DFT results

Experimentally, AlTaO4 (C2/m) has a volume of 11.73 Å³/atom (diffraction). With r2SCAN0, we obtain for AlTaO4 (aluminum tantalum oxide) in C2/m a volume of 11.6 Å³/atom. With r2SCAN+rVV10, we obtain for BeSnSb2 (beryllium tin antimonide) in I-42d a volume of 27.8 Å³/atom. Calculations on Pb7TeBr12 in R-3 with r2SCAN+rVV10 yield a volume of 38.0 Å³/atom. Calculations on CaLaMgTaO6 in Pc with r2SCANh yield a volume of 12.3 Å³/atom. Calculations on Bi4Te3Se3 in R3m with r2SCAN+D4 yield a volume of 32.3 Å³/atom. With PBEsol, we obtain for La4SbTe2 in I-42d a volume of 30.7 Å³/atom. Calculations on AlTi2O5 (aluminum titanium oxide) in C2/m with HSE06 yield a volume of 10.9 Å³/atom. With r2SCAN+rVV10, we obtain for Cu3TaTe2S2 in Cmm2 a volume of 22.9 Å³/atom. Calculations on intermetallic Sr3Pd2Sn7 in Cmmm with r2SCAN yield a volume of 27.1 Å³/atom. Calculations on Zr8C4O3 in R-3m with r2SCAN yield a volume of 13.5 Å³/atom. Calculations on MgSb2Te4 in R-3m with r2SCAN+rVV10 yield a volume of 31.2 Å³/atom. With r2SCAN, we obtain for intermetallic YCoGa2 in Cmcm a volume of 17.2 Å³/atom.